Crystal & Space group & Theory & Result & observed \\
\hline
CrSbO4 (chromium antimonate) & #113 & r²SCAN+U+rVV10 & largest local moment 2.41 Bohr magnetons; saturation magnetization 0.00 T; energy by which FM order is favored over the best competing order -11 meV per magnetic atom & - \\
LuMnRu2 & #225 & r2SCAN meta-GGA & largest local moment 3.68 Bohr magnetons; saturation magnetization 0.00 T; magnitude of the spin polarisation of the Fermi-level density of states 0.0 %; energy by which FM order is favored over the best competing order -97 meV per magnetic atom & - \\
FeGaO3 (gallium ferrite) & #7 & r2SCAN meta-GGA & largest local moment 3.79 Bohr magnetons; saturation magnetization 0.00 T; energy by which FM order is favored over the best competing order -136 meV per magnetic atom & FeGaO3 (Pc2_1n, Pna21): ordered moment = 4.5 μB (for Fe, Fe2 site); FeGaO3 (orthorhombic Pc2_1n, Pna21): saturation moment per atom = 0.09 μB (ceramic, 5 K, vibrating sample magnetometry) \\
Sr3Cu2O5 & Immm & r2SCAN meta-GGA & largest local moment 0.47 Bohr magnetons; saturation magnetization 0.00 T; energy by which FM order is favored over the best competing order -79 meV per magnetic atom & - \\